DFT-PBEsol gives Zn₄Ni₃Cu [I4/mmm] (biaxial ε_∥ = +0.8%, (001) plane) a density of states N(E) averaged over approximately E_F ± 0.2 eV of 0.400 states/eV per atom, an elastic strain energy of 0.510 meV per atom and an average in-plane stress (tensile positive) of 0.800 GPa.
In the lab, Nb3Si (Pm-3m) shows a volume of 18.79 Å³/atom (diffraction). DFT-PBEsol predicts that A15 Nb₃Si [Pm3̄n] has a mean atomic volume of 16.2 Å3/atom.
DFT (LDA) predicts that Al₂SeS [P3̄m1] (at the lattice parameters of Ga₂SeS) has an elastic constant C33 of 52.01 GPa, an elastic constant C44 of 12.44 GPa and an isotropic Poisson ratio (VRH) of 0.256.
SevenNet-0 (machine-learned potential) predicts that GeSiO₄ [Pmma] has a mean atomic volume of 19.1 Å3/atom.
rev-vdW-DF2 predicts that Sn₄S₂SeTe [Pm] has a directionally averaged hole effective mass (harmonic mean) of 0.604 m0.
r²SCAN+rVV10+SOC gives BePbS₂ [P6̄m2] a calculated minimum direct energy gap of 1.239 eV.
SevenNet-l3i5+D3(BJ) (machine-learned potential) predicts that Hg₂Cu₁₀Sb₄S₁₃ [I4̄2m] (biaxial ε_∥ = -2%, (001) plane) has a mean atomic volume of 19.0 Å3/atom.
DFT-PBEsol gives Sn₂GeSi₅ [P4̄2m] a polycrystalline shear modulus in the Voigt-Reuss-Hill approximation of 45.87 GPa, a Young's modulus E in the Hill approximation of 113.7 GPa, an elastic constant C11 of 117.3 GPa, an elastic constant C12 of 49.95 GPa, an elastic constant C13 of 49.97 GPa and an elastic constant C33 of 119.3 GPa.